First-principles data

At the BLYP level, tetragonal zirconium oxide ZrO2 in P42/nmc shows a mean atomic volume of 12 Å^3/atom. In the lab, it shows a volume of 11.13 Å³/atom (diffraction).

According to PBE+D3(BJ), monoclinic zirconium chloride ZrCl4 in P2/c (under uniaxial strain of -2% in the [100] direction) has an a-axis lattice constant of 6.198 Å, a unit-cell parameter b of 7.462 Å, a lattice parameter c of 6.190 Å, a mass per unit volume of 2.828 g/cm^3, a mean distance to the closest neighbouring atom of 2.394 Å and a shortest Cl nearest-neighbour distance of 2.325 Å. In the lab, ZrCl4 (P2/c) shows a = 6.361, b = 7.407, c = 6.256 Å (X-ray diffraction, on the paper's own axes). In the lab, unstrained ZrCl4 (P2/c) shows a density of 2.8 g/cm³ (specific gravity).

According to GGA-PBE, monoclinic Hg4SbB3O10 in Cm has an effective mass of electrons of 1.12 m_e.

At the GGA-PBEsol level, Ni2InGe in Fm-3m shows a near-Fermi-level density of states (DOS, window half-width ≈ 0.2 eV) of 0.390 states/eV per atom and an average Fermi velocity of 6.208 10⁵ m/s.

According to GGA-PBEsol, Y6InAlN8 in C2/m (+0.75% uniaxial strain along [100]) has a maximum first-shell bond length around aluminum of 2.260 Å and an average strain perpendicular to the loading direction of -0.157 %.

According to PBEsol+D3(BJ), Be2SeS in P-4m2 has a heat of formation of -0.9 eV atom⁻¹.

According to optB88-vdW, trigonal ordered GaSe0.75S0.25 in P3m1 (+5.4% [11-20]/[0001] shear strain) has a computed minimum direct band gap of 0.786 eV.

According to GGA-PBE, tetragonal palladium nickel silicide PdNiSi2 in P4mm has a lowest zone-center optical phonon frequency (negative if imaginary) of 141.8 1/cm.